DFT results

compound & symmetry & theory & remark & result & observed \\
\hline
perovskite CrScO$_3$ & - & DFT-r2SCAN & - & largest local moment 2.32 μ_B; spontaneous magnetization 0.00 T; lowest energy among non-FM spin configurations, referenced to FM -22 meV per magnetic atom & ordered moment = 2.7 μB (for Cr, 1.5 K, neutron powder diffraction) \\
Al$_2$Co$_3$Si$_3$O$_{12}$ & Ia$\bar{3}$d & r²SCAN+U & - & largest local moment 2.68 μ_B; spontaneous magnetization 0.00 T; lowest energy among non-FM spin configurations, referenced to FM -1 meV per magnetic atom & - \\
HfNb7Si8O32 & I-42m & DFT-r2SCAN & the magnetic order is undecided & largest local moment 0.55 μ_B; spontaneous magnetization 0.02 T; lowest energy among non-FM spin configurations, referenced to FM -11 meV per magnetic atom & - \\
RhCoY$_3$ & P2$_1$/m & DFT-r2SCAN & the magnetic order is undecided & largest local moment 1.36 μ_B; spontaneous magnetization 0.00 T; magnitude of the spin polarisation of the Fermi-level density of states 0.00 %; lowest energy among non-FM spin configurations, referenced to FM -6 meV per magnetic atom & - \\
Zn$_{11}$Mn$_3$ & Immm & DFT-r2SCAN & the magnetic order is undecided & largest local moment 3.86 μ_B; spontaneous magnetization 0.00 T; magnitude of the spin polarisation of the Fermi-level density of states 0.00 %; lowest energy among non-FM spin configurations, referenced to FM -5 meV per magnetic atom & - \\
SrRhTeO6 & P312 & DFT-r2SCAN & the magnetic order is undecided & largest local moment 0.51 μ_B; spontaneous magnetization 0.09 T; lowest energy among non-FM spin configurations, referenced to FM 0.0 meV per magnetic atom & - \\
MnSrO$_2$I & Cmcm & r²SCAN+U & - & largest local moment 3.24 μ_B; spontaneous magnetization 0.00 T; lowest energy among non-FM spin configurations, referenced to FM -41 meV per magnetic atom & - \\
PuMg$_3$N$_4$ & P2/c & DFT-r2SCAN & - & largest local moment 2.23 μ_B; spontaneous magnetization 0.00 T; lowest energy among non-FM spin configurations, referenced to FM -4 meV per magnetic atom & - \\
Ac6OsO12 & R-3 & DFT-r2SCAN & the magnetic order is undecided & largest local moment 0.91 μ_B; spontaneous magnetization 0.07 T; lowest energy among non-FM spin configurations, referenced to FM 0.0 meV per magnetic atom & - \\
Ta$_{11}$AlN$_{12}$ & R32 & DFT-r2SCAN & the magnetic order is undecided & largest local moment 0.05 μ_B; spontaneous magnetization 0.05 T; magnitude of the spin polarisation of the Fermi-level density of states 49 % & - \\
cubic double perovskite OsMgBa$_2$O$_6$ & - & DFT-r2SCAN & - & largest local moment 0.89 μ_B; spontaneous magnetization 0.18 T; magnitude of the spin polarisation of the Fermi-level density of states 100 %; lowest energy among non-FM spin configurations, referenced to FM 18 meV per magnetic atom & - \\
KNa2GdI6 & R3 & r²SCAN+rVV10 & the magnetic order is undecided & largest local moment 7.00 μ_B; spontaneous magnetization 0.20 T; lowest energy among non-FM spin configurations, referenced to FM 0.0 meV per magnetic atom & - \\